DFT results

compound	space group	system	experiment	theory	calculated bandgap [eV]
tetragonal SSc2	I4/mmm, tetragonal	-	-	r²SCAN	0.00
rhombohedral RbS2Y	R-3m, rhombohedral	under 1 GPa	RbS2Y (R-3m): band gap 4.04 eV (doped, band edge in photoluminescence excitation)	LDA	2.02
orthorhombic IrTa	Cmcm, orthorhombic	-	-	HSE06	0.00
orthorhombic HfS2	Pca21, orthorhombic	-	HfS2 (C6): band gap 1.96 eV (indirect)	AM05	1.13
tetragonal CaSe2	I4/mcm, tetragonal	-	-	AM05	0.42
rhombohedral InSbSn2	R3m, rhombohedral	-	-	optB88-vdW	0.00
orthorhombic Al3BP4	Pmm2, orthorhombic	-	-	HSE06	1.65
triclinic InPS2Se2	P1, triclinic	-	-	LDA	1.77
tetragonal MoNi6Zn	P4/mmm, tetragonal	fixed MoPd6Zn cell	-	PBEsol	0.00
chalcopyrite BeSiN2	I-42d	-	-	HSE06	4.87
orthorhombic AsB4PSb2	Pmm2, orthorhombic	under 3 GPa	-	B1WC	1.02
cubic AlCl6Cs2Li	Fm-3m, cubic	-	-	evGW0@r2SCAN	7.18